Simulation summary

Ca2AuSi in C2/m; r2SCAN; formation energy per atom: -0.7 eV per atom
Al4GeO2(AsO4)4 in P1; r2SCAN; formation energy per atom: -2.1 eV per atom
LuNbO4 (lutetium niobate) in Cmm2; r²SCAN+rVV10; formation energy per atom: -3.4 eV per atom
Ba2RuH6 in Fm-3m; r2SCAN; formation energy per atom: -0.7 eV per atom
SmPd2Au3 in Imm2; r2SCAN; formation energy per atom: -0.7 eV per atom
Sc2CBr2 in R-3m; r²SCAN+D4; formation energy per atom: -1.5 eV per atom
MgSb2O6 (magnesium antimonate) in P42/mnm; r2SCAN; formation energy per atom: -2.0 eV per atom; vs experiment: formation enthalpy -1743 kJ/mol (bystromite (tetragonal), powder, 298.15 K, high-temperature oxide melt solution calorimetry)
Re2Al2Si in I4mm, no spin; r2SCAN; formation energy per atom: -0.3 eV per atom
Ir5Ga4Bi in P4/mmm, spin-restricted; r2SCAN; formation energy per atom: -0.2 eV per atom
rhombohedral BiI3 in R-3; HSE06+D3; formation energy per atom: -0.5 eV per atom; vs experiment: formation enthalpy -150 kJ/mol (298 K)
wolframite-type magnesium molybdate in P2/c; r²SCAN+rVV10; formation energy per atom: -2.5 eV per atom; vs experiment: MgMoO4 (monoclinic, C2/m): formation enthalpy -1400.4 kJ/mol (298 K)
SrO2 in Immm; r2SCAN; formation energy per atom: -2.1 eV per atom; vs experiment: SrO2 (tetragonal, I4/mmm): formation enthalpy -637 kJ/mol
LiBa2Si3 in P6/mmm; PBE; formation energy per atom: -0.4 eV per atom
TcCoAl4 in F222; r2SCAN; formation energy per atom: -0.5 eV per atom
SrCeN2 in R-3m; r2SCAN; formation energy per atom: -1.4 eV per atom
RbSiHSe in P21/m; r²SCAN+rVV10; formation energy per atom: -0.7 eV per atom
demicheleite-(Br) (BiSBr) in Pnma; r²SCAN+rVV10; formation energy per atom: -0.7 eV per atom; vs experiment: formation enthalpy -168.2 kJ/mol (powder, 298 K, decomposition pressure measurements)
K3MoO4(OH) in Cc; r2SCAN; formation energy per atom: -2.0 eV per atom
Na2SnO2 (sodium stannite) in C2/m; vdW-DF-cx; formation energy per atom: -1.5 eV per atom
ThNCl (thorium nitride chloride) in P4/nmm; r2SCAN; formation energy per atom: -2.4 eV per atom
Zr2ReTc in Fm-3m; r²SCAN+rVV10; formation energy per atom: -0.3 eV per atom
Mo3B2S9 in P-62m; r²SCAN+rVV10; formation energy per atom: -0.8 eV per atom
RbYO2 in P63/mmc; r2SCAN; formation energy per atom: -3.0 eV per atom
wolframite-type scandium niobate; r2SCAN; formation energy per atom: -3.4 eV per atom